Crystal, Symmetry, System, observed, Method, Remark, Volume [Å³/atom]
F2HfTe, "R3m, rhombohedral", -, -, TPSS, -, 16.2
LiCu2BiS4, I-42m, -1.5% biaxial strain in the (001) plane, -, r2SCAN+SOC, -, 20.6
BrGa2I3, "C2, monoclinic", -, -, PET-OMat-S+D3(BJ) (machine-learned potential), -, 39.3
GeSe6TiZr, "R3, rhombohedral", -, -, rVV10, -, 24.4
C2FNO, "P-1, triclinic", -, -, rVV10, -, 14.6
Hg3SeTe2, "I-4m2, tetragonal", -1.5% uniaxial strain along [100], -, HISS+SOC, -, 32.1
AgC2K, "P4/mmm, tetragonal", -1.5% biaxial strain in the (110) plane, -, HISS, -, 23.8
AsBi2InO16Ta4, "P1, triclinic", -, -, MACE-MPA-0 (machine-learned potential), -, 13.4
Ge3S6Se2Si, "P1, triclinic", -, -, rVV10, doubtful: it relaxed to a cell whose proportions differ from the given one's by over 8%, 26.5
F2MnO2Sr2, "I4/mmm, tetragonal", -, -, r²SCAN, not the ground state, 14.5
NbS2, "P6_3/mmc, hexagonal", -, -, rVV10, -, 19.7
AlLiMoOs, "F-43m, cubic", -, -, PET-OMat-S (machine-learned potential), -, 14.0
GaN2Sc, "P3m1, trigonal", -, -, PET-MAD-S 1.6 (machine-learned potential), -, 12.9
O3SrZn2, "Immm, orthorhombic", -, -, SevenNet-0 (machine-learned potential), -, 12.8
F5N2P, "Immm, orthorhombic", -, -, r2SCAN+D3(BJ), -, 14.7
GeSi7C2, R3m, -, -, GFN1-xTB (tight binding), -, 17.9
BPd2, "Pnnm, orthorhombic", -, volume = 12.47 Å³/atom (diffraction), PET-OMat-S (machine-learned potential), -, 12.9
AgCuTi2, "P4mm, tetragonal", -, -, BEEF-vdW, -, 16.1
CoGeMg, "P4/nmm, tetragonal", +1.5% biaxial strain in the (001) plane, -, optPBE-vdW, -, 15.9
GaH2K, "Cmcm, orthorhombic", -, -, LDA, -, 16.4
Au8CaPd2Sr, "Imm2, orthorhombic", -, -, PET-OMat-S (machine-learned potential), -, 20.9
Ag2SiSn, P4/mmm, -, -, GGA-PBEsol, -, 18.5
HfPt4Se9Te, P3m1, +1.6% biaxial strain in the (0001) plane, -, r2SCAN+D3(BJ), -, 22.4
moncheite (PtTe2), -, -, volume = 24.43 Å³/atom (diffraction), vdW-DF3-opt2, -, 25.1